Benchmark for Pr5B2C5 (P4/ncc)

Volume
- expt.: 16.31 Å³/atom (293 K, diffraction)
- calculated, r²SCAN: 17.43 Å³/atom